First-principles data

Cu₂CdPbTe₄ (space group I-42m) | PET-OMat-S (machine-learned potential) | Hill shear modulus 13.29 GPa | VRH-averaged elastic modulus E 36.03 GPa | second-order elastic constant C11 53.17 GPa | second-order elastic constant C12 35.19 GPa | second-order elastic constant C13 36.41 GPa | second-order elastic constant C33 52.82 GPa
La₂YAlO₆ (space group Amm2) | MACE-MPA-0 (machine-learned potential) | Hill shear modulus 59.50 GPa | VRH-averaged elastic modulus E 154.8 GPa
AsSb₃Se₂Te₄ (space group R3m) | PET-OMat-S+D3(BJ) (machine-learned potential) | Hill shear modulus 17.96 GPa | VRH-averaged elastic modulus E 45.92 GPa | Hill-averaged Poisson ratio 0.279
Mg₂Cd₂Se₃Te (space group Pmm2) | SevenNet-l3i5 (machine-learned potential) | Hill shear modulus 14.78 GPa | VRH-averaged elastic modulus E 39.55 GPa | Hill-averaged Poisson ratio 0.338 | polycrystalline P-wave velocity 3.702 km s⁻¹ | polycrystalline shear wave velocity 1.831 km s⁻¹ | elastic-constant Debye temperature TD 196.8 K
Co₃In₂ (space group P-3m1) | SevenNet-0 (machine-learned potential) (remark: not the ground state) | Hill shear modulus 22.99 GPa | VRH-averaged elastic modulus E 64.61 GPa | second-order elastic constant C11 172.3 GPa | second-order elastic constant C12 134.1 GPa | second-order elastic constant C13 85.37 GPa | second-order elastic constant C33 119.7 GPa
rutile SnO2 (space group P42/mnm) | SevenNet-0 (machine-learned potential) | Hill shear modulus 77.36 GPa | VRH-averaged elastic modulus E 201.2 GPa | second-order elastic constant C11 206.8 GPa | second-order elastic constant C12 136.6 GPa | second-order elastic constant C13 128.7 GPa | second-order elastic constant C33 339.7 GPa [observed: shear modulus = 98 GPa (polycrystal, ultrasonic), Young's modulus = 263 GPa (298 K), C11 = 261.7 GPa (single crystal), C12 = 177.2 GPa (single crystal), C13 = 155.5 GPa (cassiterite (rutile structure), 298 K), C33 = 449.6 GPa (single crystal)]
Fe (space group Fm-3m) | MACE-MPA-0 (machine-learned potential) | Hill shear modulus 75.63 GPa | VRH-averaged elastic modulus E 162.5 GPa | second-order elastic constant C11 114.0 GPa | second-order elastic constant C12 38.42 GPa | second-order elastic constant C44 120.0 GPa | Hill-averaged Poisson ratio 0.074 [observed: Fe (Im-3m): shear modulus = 80 GPa (average value for common material), Young's modulus = 211.4 GPa (293 K, soft iron); Fe (α, bcc, Im-3m): Poisson's ratio = 0.28]
GaAlP₂ (space group P3m1) | PBEsol | Hill shear modulus 47.80 GPa | VRH-averaged elastic modulus E 120.9 GPa | second-order elastic constant C11 155.8 GPa | second-order elastic constant C12 57.01 GPa | second-order elastic constant C13 40.99 GPa
Cd₃PBi (space group Cmme) | PET-OMAD-S (machine-learned potential) | Hill shear modulus 6.86 GPa | VRH-averaged elastic modulus E 19.59 GPa
rock salt lead monotelluride | PBEsol | Hill shear modulus 27.40 GPa | VRH-averaged elastic modulus E 68.34 GPa | second-order elastic constant C11 126.5 GPa | second-order elastic constant C12 4.38 GPa | second-order elastic constant C44 14.94 GPa [observed: shear modulus = 23.1 GPa, Young's modulus = 54.1 GPa (300 K, ultrasonic pulse-echo), C11 = 107.95 GPa (single crystal, 303.2 K), C12 = 7 GPa (single crystal, 300 K), C44 = 13.43 GPa (single crystal, 303.2 K)]
ScRh₅ (space group P6/mmm) | MACE-MPA-0 (machine-learned potential) | Hill shear modulus 62.61 GPa | VRH-averaged elastic modulus E 167.3 GPa | second-order elastic constant C11 242.9 GPa | second-order elastic constant C12 128.6 GPa | second-order elastic constant C13 115.7 GPa | second-order elastic constant C33 337.0 GPa
zinc-blende GaP (space group F-43m) | PBEsol | Hill shear modulus 53.21 GPa | VRH-averaged elastic modulus E 132.0 GPa | second-order elastic constant C11 134.4 GPa | second-order elastic constant C12 59.62 GPa | second-order elastic constant C44 67.39 GPa [observed: shear modulus = 56.5 GPa, Young's modulus = 140 GPa, C11 = 140.5 GPa (quoted from Yogurtcu et al. 1981), C12 = 62.5 GPa (cubic, single crystal), C44 = 70 GPa]
Pt₂Zn₃ (space group P6₃/mmc) | PET-OMat-S (machine-learned potential) | Hill shear modulus 18.32 GPa | VRH-averaged elastic modulus E 51.97 GPa | second-order elastic constant C11 108.5 GPa | second-order elastic constant C12 92.43 GPa | second-order elastic constant C13 101.6 GPa | second-order elastic constant C33 193.1 GPa
TiZn₂ (space group I4/mmm) | PET-OMat-S (machine-learned potential) | Hill shear modulus 49.22 GPa | VRH-averaged elastic modulus E 126.2 GPa | relative energy vs. the P63/mmc polymorph 15.31 meV/atom | Hill-averaged Poisson ratio 0.282 | polycrystalline P-wave velocity 4.996 km s⁻¹ | polycrystalline shear wave velocity 2.754 km s⁻¹
HgGa2S4 (space group Aem2) | PET-MAD-S 1.6+D3(BJ) (machine-learned potential) | Hill shear modulus 22.98 GPa | VRH-averaged elastic modulus E 58.70 GPa | maximum zone-centre vibrational frequency of the computational cell 375.2 1/cm | energy relative to the I-4 ordering 26.25 meV/atom | Hill-averaged Poisson ratio 0.277 | polycrystalline P-wave velocity 3.870 km s⁻¹
cubic diamond (carbon) | r2SCAN | Hill shear modulus 551.6 GPa | VRH-averaged elastic modulus E 1178 GPa | second-order elastic constant C11 1118 GPa | second-order elastic constant C12 122.4 GPa | second-order elastic constant C44 590.6 GPa [observed: shear modulus = 533.4 GPa (diamond), Young's modulus = 1000 GPa (diamond, type IIa), C11 = 1076 GPa (diamond, single crystal, 298 K, adiabatic), C12 = 125 GPa (diamond, 300 K), C44 = 578 GPa (diamond, single crystal, 298 K)]
Sc₂GaAlO₆ (space group R3) | SevenNet-l3i5 (machine-learned potential) | Hill shear modulus 85.18 GPa | VRH-averaged elastic modulus E 222.1 GPa | second-order elastic constant C11 333.1 GPa | second-order elastic constant C12 151.5 GPa | second-order elastic constant C13 115.8 GPa | second-order elastic constant C33 277.2 GPa
titanium orthosilicate (space group Cmmm) | PET-MAD-S 1.6 (machine-learned potential) | Hill shear modulus 149.9 GPa | VRH-averaged elastic modulus E 375.9 GPa
In₃Ga₄Sb₂As₅ (space group R3m) | PET-OMAD-S (machine-learned potential) | Hill shear modulus 26.05 GPa | VRH-averaged elastic modulus E 66.91 GPa | second-order elastic constant C11 87.80 GPa | second-order elastic constant C12 32.09 GPa | second-order elastic constant C13 30.32 GPa | second-order elastic constant C33 105.4 GPa
ZrCr₃N₄ (space group R-3m) | SevenNet-l3i5 (machine-learned potential) | Hill shear modulus 73.55 GPa | VRH-averaged elastic modulus E 201.9 GPa | second-order elastic constant C11 408.4 GPa | second-order elastic constant C12 297.3 GPa | second-order elastic constant C13 198.8 GPa | second-order elastic constant C33 279.3 GPa
NaAgS (space group Pnma) | PBE | Hill shear modulus 9.45 GPa | VRH-averaged elastic modulus E 24.72 GPa | Hill-averaged Poisson ratio 0.308 | polycrystalline P-wave velocity 3.031 km s⁻¹ | polycrystalline shear wave velocity 1.596 km s⁻¹ | elastic-constant Debye temperature TD 183.4 K
TiSiC₂ (space group P3m1) | MACE-MPA-0 (machine-learned potential) | Hill shear modulus 66.29 GPa | VRH-averaged elastic modulus E 175.5 GPa | second-order elastic constant C11 296.6 GPa | second-order elastic constant C12 152.8 GPa | second-order elastic constant C13 90.65 GPa | second-order elastic constant C33 251.6 GPa
TiTa₂CN₂ (space group P-3m1) | PET-OMat-S (machine-learned potential) | Hill shear modulus 128.6 GPa | VRH-averaged elastic modulus E 335.2 GPa | second-order elastic constant C11 453.8 GPa | second-order elastic constant C12 190.1 GPa | second-order elastic constant C13 217.8 GPa | second-order elastic constant C33 398.4 GPa
Li₂CuAl₃O₆ (space group C2/m) | SevenNet-l3i5 (machine-learned potential) | Hill shear modulus 46.94 GPa | VRH-averaged elastic modulus E 119.5 GPa | Hill-averaged Poisson ratio 0.273 | polycrystalline P-wave velocity 6.263 km s⁻¹ | polycrystalline shear wave velocity 3.502 km s⁻¹ | elastic-constant Debye temperature TD 554.0 K